- strontium hexafluoroplumbate (SrPbF6) (space group R-3): SG4 V/N 22 Å³ per atom; vs expt.: SrPbF6 (P42/mmc): volume = 15.20 Å³/atom (diffraction)
- Ti3Cu4 (space group I4/mmm), (001) biaxial strain, ε = +1%: r2SCAN V/N 14 Å³ per atom; vs expt.: unstrained Ti3Cu4 (I4/mmm): volume = 13.86 Å³/atom (diffraction)
- InGa2Al3As4Sb2 (space group Cm), ε_[100] = -3%, uniaxial: PBEsol V/N 25 Å³ per atom
- VWSe3Te (space group P3m1): r2SCAN+D3(BJ) V/N 22 Å³ per atom
- ZrCdGa2 (space group P4/mmm), 1.5 GPa: r2SCAN V/N 18 Å³ per atom
- barium monoaluminate (BaAl2O4) (space group C2): AM05 V/N 15 Å³ per atom; vs expt.: BaAl2O4 (P6322): volume = 14.82 Å³/atom (diffraction)
- Al4Se3Po2 (space group C2/m): r2SCAN+SOC V/N 24 Å³ per atom
- Sc3GaN4 (space group Cmmm): PET-OMAD-S (machine-learned potential) V/N 11 Å³ per atom
- GaAlN2 (space group R3m), (0001) biaxial strain, ε = +1%: PBEsol V/N 11 Å³ per atom
- Cs2CdO2 (space group I4/mmm): LDA V/N 25 Å³ per atom
- Ga3As2Sb (space group P31m): r2SCAN V/N 25 Å³ per atom
- Ag2Ga2SSe3 (space group C2): r2SCAN V/N 24 Å³ per atom
- NbVMo2 (space group F-43m): LAK V/N 16 Å³ per atom
- CaScLi2Ga2 (space group P-3m1), (0001) biaxial strain, ε = +3%: HSE06 V/N 22 Å³ per atom
- Li3MoS3F3 (space group R3): HSE06 V/N 15 Å³ per atom
- strontium zinc oxide (SrZnO2) (space group R-3m): HSE06 V/N 19 Å³ per atom; vs expt.: SrZnO2 (Pnma): volume = 13.90 Å³/atom (diffraction)